Simulation summary

According to PBEsol+DMFT at 600 K with J = 0.9 eV and a fixed double counting, paramagnetic, CuMn$_{12}$Lu$_{10}$C$_{18}$ in I-43m (j: 0.9, double counting: fixed, kelvin: 600) has a band gap of the paramagnetic state from DMFT of 0.0 eV, a DMFT mass enhancement of 1.5, a γ per formula unit (DMFT) of 66.1 mJ/(mol K²), a largest dynamically screened local magnetic moment along a single axis in the paramagnetic phase (DMFT) of 0.4 μB and a largest equal-time local moment along one axis in DMFT of 2.05 μB.

According to DFT (r2SCAN), PtNi$_3$H in Pm-3m has a volume of 10 Å³/atom.

At the DFT (r2SCAN) level, MoWTa$_3$C$_4$ in R3m (no spin) shows a ΔH$_f$ of -0.5 eV atom⁻¹.

At the r²SCAN+U level, Ti$_8$O$_{11}$ in P1 (remark: the magnetic order is undecided) shows a magnetization M of 0.0 μB per atom.

According to r²SCANh, CrAs$_2$O$_7$ in P1 has a calculated minimum direct energy gap of 1.39 eV and a crystallographic density D$_x$ of 4.42 g/cc.

According to DFT (r2SCAN), Mn4Ir4P in P4/nmm has a magnetization M of 0.0 μB per atom.

According to r²SCAN+rVV10, VAg$_2$Cs$_2$S$_4$ in Ibam has a crystallographic density D$_x$ of 4.69 g/cc, an energy relative to competing phases of 54 meV per atom, an atomization energy per atom of 3.77 eV atom⁻¹ and an electronic density of states at the Fermi level N(E$_F$) of 0.10 per eV per atom.

According to r²SCAN+U fit to orders, Monte Carlo, MnNiTl$_2$Cl$_6$ in P4/mmm has a T_N (fit to magnetic configurations) of 228 K.

At the DFT (r2SCAN) level, Be$_2$CuNi$_6$ in Immm shows a volume of 10 Å³/atom.

According to DFT (r2SCAN), ZrRhZn2 in Fm-3m has a magnetization M of 0.0 μB per atom.

At the HSEsol level, Na2ZnSiS4 in Pna21 shows a calculated minimum direct energy gap of 4.12 eV and a crystallographic density D$_x$ of 2.62 g/cc.

According to hybrid DFT (HSE06), thallium bismuth telluride in R-3m has a magnetization M of 0.0 μB per atom.

At the DFT-PBE level, molybdenum disulfide in P6$_3$/mmc shows a calculated minimum direct energy gap of 1.68 eV.

At the DFT-PBE level, Co$_7$W$_6$ in R-3m shows a ΔH$_f$ of 0.0 eV atom⁻¹.

At the DFT (r2SCAN) level, uranium dioxide in Pnma shows a volume of 13 Å³/atom. Experimentally, UO2 (Fm-3m) has a volume of 13.63 Å³/atom (diffraction).

According to r²SCAN+U, NaCo3O6·2H2O in C2/m has a volume of 9 Å³/atom.

According to DFT (r2SCAN), In$_2$Au$_2$Ag in P-3m1 has a ΔH$_f$ of -0.2 eV atom⁻¹.

At the r²SCAN+rVV10 level, Ag3CuF6 in P21/c shows a crystallographic density D$_x$ of 6.35 g/cc, an energy relative to competing phases of -15 meV per atom and an atomization energy per atom of 3.35 eV atom⁻¹.

At the DFT (r2SCAN) level, cubic CoSe2 in Pa-3 shows a magnetization M of 0.3 μB per atom.

At the hybrid DFT (HSE06) level, AlPO$_4$·6H$_2$O in P6$_3$mc shows a calculated minimum direct energy gap of 7.16 eV.

At the r²SCAN+U level, FeRbF$_3$ in Cmmm shows an energy of antiparallel relative to parallel spins with identical cell and atomic positions of -37.7 meV per magnetic atom, a change in ferromagnetic stabilization energy per 1% increase in volume of 1.58 meV per magnetic atom, an excess volume ΔV/V of the FM configuration over the antiparallel configuration of 0.45 %, a FM/AFM ratio of local magnetic moment magnitudes of 1.01, a relative reduction in E$_{FM}$ − E$_{AFM}$ at ΔV/V = +1% of 4.2 % and an energy of the ferromagnetic state relative to the antiferromagnetic state at the same geometry of 38 meV per magnetic atom.

According to DFT (r2SCAN), GdRh in Pm-3m has a maximum local moment m$_{max}$ of 7.08 μB, a μ$_{0M}$ of 1.98 T and a magnitude of the spin polarization at the Fermi level of 1 %. When GdRh (phase not stated) is measured, the saturation moment per atom is 3.3 μB (4.2 K).

At the DFT (r2SCAN) level, NaFeCr4Se8 in F-43m shows a maximum local moment m$_{max}$ of 3.61 μB, a μ$_{0M}$ of 0.27 T and an energy advantage of parallel spin alignment over the best alternative arrangement of -66 meV per magnetic atom.

At the r²SCAN+rVV10 level, HgTl$_2$O$_2$ in C2/m shows a volume of 23 Å³/atom.

According to r²SCAN+rVV10, Sn$_2$LaIBr$_6$ in P2$_1$ has a volume of 32 Å³/atom.

According to DFT-PBE, Al$_2$IrLi in Fm-3m has a calculated energy gap of 0.0 eV.

According to DFT-PBE, W$_3$U$_2$Si$_4$ in P2$_1$/c has a ΔH$_f$ of -0.3 eV atom⁻¹.

At the hybrid DFT (HSE06) level, rutile palladium dioxide shows a magnetization M of 0.0 μB per atom.

According to DFT (r2SCAN), LiFe(PO4)F in P-1 has a maximum local moment m$_{max}$ of 3.98 μB, a μ$_{0M}$ of 0.00 T and an energy advantage of parallel spin alignment over the best alternative arrangement of -53 meV per magnetic atom.

At the DFT (r2SCAN) level, BeLi$_2$GeO$_4$ in Pmn2$_1$ shows a ΔH$_f$ of -2.3 eV atom⁻¹.

According to DFT (r2SCAN), NiRb$_2$H$_4$ in I4/mmm has a magnetization M of 0.0 μB per atom.

At the r²SCAN+rVV10 level, Tc$_2$RbO$_3$F$_3$ in Fdd2 shows a maximum altermagnetic splitting ΔE$_{max}$ of 0.07 eV, an average altermagnetic (AM) splitting of opposite-spin bands of 0.017 eV and an E(lowest non-altermagnetic order) − E(lowest altermagnetic order) of 281.6 meV per magnetic atom.